First-principles data

NaAlTiSe4 (I-4) | SCAN | volume per atom: 28.8 Å³ per atom
Ta3Ti3Ir2 (R32) | r2SCAN+rVV10 | volume per atom: 16.1 Å³ per atom
Fr5BrClI3 (P1), Cm order with 37% unlike pairs | PBEsol | volume per atom: 53.3 Å³ per atom
MgGa2SnN4 (Pmm2) | HSE06 | volume per atom: 12.6 Å³ per atom
Sr6CTeCl6 (P4/mmm) | optB86b-vdW | volume per atom: 30.9 Å³ per atom
Li8ZrSnO8 (Amm2) | HSE06 | volume per atom: 10.5 Å³ per atom
Sc3Sb2Te (C2/m), C2/m order | PBEsol (remark: doubtful: it relaxed to a cell whose proportions differ from the given one's by over 8%) | volume per atom: 24.5 Å³ per atom
Cr7Ga3 (C2/m) | MACE-MPA-0 (machine-learned potential) | volume per atom: 13.0 Å³ per atom
LiNbIrAl (P-42m) | PBEsol | volume per atom: 14.5 Å³ per atom
SiSe2 (P-3m1) | LDA | volume per atom: 20.6 Å³ per atom [experiment: SiSe2 (Ibam): volume 28.28 Å³/atom (diffraction)]
Ag2CuAl2 (I4/mmm) | HISS | volume per atom: 15.8 Å³ per atom
MoSe2 (P-6m2), at 2 GPa | r2SCAN+rVV10 | volume per atom: 20.4 Å³ per atom
CdO (Fm-3m) | PBEsol | volume per atom: 12.9 Å³ per atom [experiment: volume 12.95 Å³/atom (diffraction)]
SnGe3Se3Te (Amm2), +2% biaxial strain in the (100) plane | LDA | volume per atom: 24.3 Å³ per atom
InGaNSb (P3m1) | PBEsol | volume per atom: 21.3 Å³ per atom
FePt2B (Pnma) | PET-OMat-S (machine-learned potential) | volume per atom: 12.5 Å³ per atom
Sr4CaZn (P4/mmm), -3.6% biaxial strain in the (001) plane | HSE06 | volume per atom: 43.7 Å³ per atom
MnPdNiGa (I-4m2) | PBEsol | volume per atom: 12.9 Å³ per atom
Sc2Zr3Co2 (C2/m) | HSE06 | volume per atom: 19.6 Å³ per atom
MnFeHfGa2 (I-4m2) | HSE06 (remark: doubtful) | volume per atom: 16.6 Å³ per atom
Ba2IrO4 (I4/mmm), -2% biaxial strain in the (001) plane | PET-OMat-S (machine-learned potential) | volume per atom: 15.5 Å³ per atom
UIn3 (Pm-3m) | TM (remark: not the ground state) | volume per atom: 24.0 Å³ per atom [experiment: volume 24.35 Å³/atom (diffraction)]
HgMg3S4 (R3m) | PBEsol | volume per atom: 23.3 Å³ per atom
MgZr2Pt4Zn (R-3m) | PBEsol | volume per atom: 16.6 Å³ per atom